Computed values

At the r2SCAN+U level, Co2MnO3 (Imm2) shows a formation energy of -1.48 eV/atom.
At the r²SCAN level, AsCaNa (P4/nmm) shows a V/N of 24.5 Å³ per atom.
At the r2SCAN+U level, SrCuMn2O5 (P2/c) shows a formation energy of -2.04 eV/atom.
At the r²SCAN level, TmB18C3 (Imma) shows a formation energy of -0.27 eV/atom.
According to r2SCAN+rVV10, O7RuSi2 (P1) has a calculated energy band gap of 0.22 eV.
At the r2SCAN+rVV10 level, BiCaO5P (P-1) shows an incompressibility of 61 GPa.
According to r²SCAN, B2MgNb2 (P4/mbm) has an incompressibility of 181 GPa.
At the r²SCAN level, the (2-1-13) face of FeMnO3 (R3) shows a surface energy per unit area of 1.13 J m⁻².
At the r²SCAN level, Ge2La3Nb2 (P4/nmm) shows a V/N of 26.3 Å³ per atom.
According to r2SCAN+U+rVV10, FeO5PdSb (P21/c) has a highest magnetic moment on any atom of 3.87 μB, a saturation magnetisation μ_0M_s of 0.00 T and an E(lowest non-FM order) − E(FM) of -53.9 meV per magnetic atom.
At the r2SCAN+rVV10 level, As6Ge3S (C2/m) shows a calculated energy band gap of 1.24 eV.
At the r²SCAN level, GaO4P (P21) shows a shear modulus of 27 GPa and a modulus of elasticity in tension of 55 GPa.
At the r²SCAN level, monoclinic Ag3O4V shows a calculated direct gap Eg^dir of 1.48 eV.
At the r²SCAN level, AuCu2Ge (Pmmn) shows a formation energy of 0.05 eV/atom.
At the r²SCAN level, NbO6SrW (P212121) (remark: the magnetic order is undecided) shows a magnetization M of 0.00 μB per atom.
At the GGA-PBEsol level, TaFe2 (P63/mmc) shows a shear modulus of 133 GPa and a modulus of elasticity in tension of 341 GPa. When it is measured, the Young's modulus is 282 GPa (nanoindentation).